{"formula": "B1 titanium monocarbide", "xc": "revPBE", "lattice constant a [Å]": 4.352, "experiment": "a = 4.32 Å"}
{"formula": "CsLiSO4", "sg": "Pnma", "xc": "BEEF-vdW", "lattice constant a [Å]": 8.986, "lattice constant b [Å]": 5.555, "lattice constant c [Å]": 9.728, "experiment": "a = 8.809, b = 5.449, c = 9.444 Å (diffraction, on the paper's own axes)"}
{"formula": "empressite (AgTe)", "xc": "r2SCAN+D4", "lattice constant a [Å]": 19.930, "lattice constant b [Å]": 8.943, "lattice constant c [Å]": 4.690, "experiment": "a = 20.1, b = 8.882, c = 4.614 Å (diffraction, on the paper's own axes)"}
{"formula": "D019 yttrium trialuminide", "xc": "rev-vdW-DF2", "lattice constant a [Å]": 6.293, "lattice constant c [Å]": 4.562, "experiment": "a = 6.276, c = 4.582 Å (Ni3Sn type, single crystal, X-ray diffraction)"}
{"formula": "L12 YPd3", "xc": "r²SCAN", "lattice constant a [Å]": 4.098, "experiment": "a = 4.076 Å (ordered Cu3Au type)"}
{"formula": "orthorhombic Ni4B3", "xc": "r²SCAN", "lattice constant a [Å]": 11.837, "lattice constant b [Å]": 2.982, "experiment": "a = 11.954, b = 2.982, c = 6.568 Å (diffraction, on the paper's own axes)"}
{"formula": "CeIn3", "sg": "Pm-3m", "xc": "AM05", "lattice constant a [Å]": 4.625, "experiment": "a = 4.68 Å (AuCu3 type)"}
{"formula": "kyawthuite (bismuth antimonate)", "xc": "B3LYP", "lattice constant a [Å]": 12.184, "lattice constant b [Å]": 4.948, "lattice constant c [Å]": 5.653, "cell angle β [degrees]": 102.26, "experiment": "b = 4.878 Å (single crystal, single-crystal XRD, on the paper's own axes)"}
{"formula": "tetraberyllium boride (Be4B)", "sg": "#129", "xc": "GGA-PBEsol", "lattice constant a [Å]": 3.337, "lattice constant c [Å]": 6.978, "experiment": "a = 3.365, c = 7.05 Å (tetragonal)"}
{"formula": "neodymium aluminum oxide perovskite", "sg": "#167", "xc": "r2SCANh", "lattice constant a [Å]": 5.323, "lattice constant c [Å]": 12.884, "experiment": "a = 5.322, c = 12.929 Å (neutron powder diffraction)"}
{"formula": "spinel LiTi2O4", "sg": "Fd-3m", "xc": "MS2", "lattice constant a [Å]": 8.370, "experiment": "a = 8.405 Å (spinel, 300 K)"}
{"formula": "zinc hexathiohypodiphosphate (Zn2P2S6)", "sg": "#12", "xc": "HSE", "lattice constant a [Å]": 5.977, "lattice constant b [Å]": 10.371, "lattice constant c [Å]": 7.888, "cell angle β [degrees]": 106.38, "experiment": "a = 5.98, b = 10.347, c = 6.806 Å (295 K, powder XRD, on the paper's own axes)"}
{"formula": "B2 ScCu", "sg": "Pm-3m", "xc": "r²SCAN", "lattice constant a [Å]": 3.236, "experiment": "a = 3.257 Å (experimental lattice constant quoted from earlier work)"}
{"formula": "Sr4V2O4(Se2O5)(SeO3)4", "sg": "#43", "xc": "r2SCAN+D4", "lattice constant a [Å]": 12.126, "lattice constant b [Å]": 25.050, "lattice constant c [Å]": 12.761, "experiment": "a = 12.158, b = 25.161, c = 12.859 Å (296 K, diffraction, on the paper's own axes)"}
{"formula": "HfAu2", "sg": "#139", "xc": "vdW-DF2", "lattice constant a [Å]": 3.690, "lattice constant c [Å]": 9.021, "experiment": "a = 3.527, c = 8.663 Å (MoSi2 type)"}
{"formula": "post-perovskite CaPtO3", "xc": "BEEF-vdW", "lattice constant a [Å]": 3.193, "lattice constant b [Å]": 10.047, "lattice constant c [Å]": 7.462, "experiment": "a = 3.126, b = 9.92, c = 7.351 Å (diffraction, on the paper's own axes)"}
{"formula": "tetragonal scheelite bismuth orthovanadate", "xc": "BEEF-vdW", "lattice constant a [Å]": 5.187, "lattice constant c [Å]": 11.858, "experiment": "a = 5.147, c = 11.722 Å (tetragonal scheelite type)"}
{"formula": "barium zinc oxysulfide (BaZnOS)", "sg": "#63", "xc": "revTPSS", "lattice constant a [Å]": 3.958, "lattice constant b [Å]": 12.833, "lattice constant c [Å]": 6.103, "experiment": "a = 3.962, b = 12.854, c = 6.117 Å (240 K, diffraction, on the paper's own axes)"}
{"formula": "corundum-type chromic oxide", "xc": "vdW-DF2", "lattice constant a [Å]": 5.051, "lattice constant c [Å]": 13.976, "experiment": "a = 4.93, c = 13.51 Å"}
{"formula": "1T-titanium(IV) sulfide", "sg": "#164", "xc": "revPBE", "remark": "it relaxed far from the starting structure", "lattice constant a [Å]": 3.448, "lattice constant c [Å]": 8.497, "experiment": "a = 3.4, c = 5.69 Å (CdI2 type)"}
{"formula": "zinc diarsenide (ZnAs2)", "sg": "#14", "xc": "BLYP", "lattice constant a [Å]": 9.589, "lattice constant b [Å]": 7.959, "lattice constant c [Å]": 8.319, "cell angle β [degrees]": 102.55, "experiment": "a = 9.287, b = 7.691, c = 8.01 Å (X-ray diffraction, on the paper's own axes)"}
{"formula": "zinc-blende gallium(III) arsenide", "xc": "HSEsol", "lattice constant a [Å]": 5.629, "experiment": "a = 5.65 Å (300 K)"}
{"formula": "ferroelectric LN", "xc": "r²SCAN", "lattice constant a [Å]": 5.136, "experiment": "a = 5.147, c = 13.856 Å (trigonal R3c, 298 K)"}
{"formula": "Sc5Pb3", "sg": "#193", "xc": "vdW-DF-cx", "lattice constant a [Å]": 8.456, "lattice constant c [Å]": 6.104, "experiment": "a = 8.467, c = 6.158 Å (diffraction)"}